## Cs3Sb2I9 (P-3m1)
PBE results
remark: without LO-TO splitting
highest Γ-point phonon frequency: 158 1/cm
experiment: highest zone-centre phonon = 166.3 cm⁻¹ (layered polymorph, powder, 300 K, Raman spectroscopy)

## monoclinic Hf5SnN6 (C2/m, No. 12), -1.2% biaxial strain in the (010) plane
MACE-MPA-0 (machine-learned potential) results
volume per atom: 12 Å³/atom

## rhombohedral InAlO3 (R3c, No. 161)
PBE results
remark: doubtful: it includes the strain energy of another functional's geometry
formation energy: -2.2 eV per atom

## monoclinic Sc4In3N7 (Cm, No. 8)
PBEsol results
unit cell dimension a: 10.19 Å
lattice parameter b: 4.557 Å
unit cell dimension c: 7.195 Å
mass density: 6.250 g cm⁻³
average nearest-neighbor distance: 2.233 Å
cell angle beta (conventional cell): 97.97 degrees

## hexagonal Ti2AlN3 (P63mc, No. 186), on the lattice of In2AlN3
PBE results
calculated Eg: 0.0 eV

## cubic CoAl3 (Pm-3m, No. 221), -1.2% uniaxial strain along [111]
SevenNet-l3i5 (machine-learned potential) results
lowest ω_opt(Γ) (< 0 if imaginary): 138.3 1/cm

## rhombohedral HgPbSTe (R3m, No. 160), on the lattice of CdPbSTe
PBEsol results
mean density of states in a window of roughly ±0.2 eV centred on EF: 0.272 states/eV per atom
average electron speed at the Fermi level: 5.067 10⁵ m/s

## Hf2MoN3 (P-3m1), +2.4% biaxial strain in the (0001) plane
PBE results
volume per atom: 11 Å³/atom

## Zn3SSe2 (Cmc21), -1.5% biaxial strain in the (100) plane
PBEsol results
volume per atom: 21 Å³/atom

## monoclinic Na2CO3 (C2/m, No. 12), +1% biaxial strain in the (010) plane
PBE results
lowest ω_opt(Γ) (< 0 if imaginary): -87.25 1/cm
mean high-frequency relative permittivity: 2.314
isotropically averaged refractive index n(λ → ∞): 1.521
experiment: unstrained Na2CO3 (C2/m): refractive index = 1.535 (powder)

## tetragonal InSb (P4/mmm, No. 123)
PBE results
mean density of states in a window of roughly ±0.2 eV centred on EF: 0.521 states/eV per atom
average electron speed at the Fermi level: 9.363 10⁵ m/s

## cubic SrCaZr2O6 (Fm-3m, No. 225)
MACE-MPA-0 (machine-learned potential) results
speed of sound (longitudinal, polycrystalline): 7.670 km/s
polycrystalline transverse sound velocity: 4.276 km/s
ΘD (elastic): 580.0 K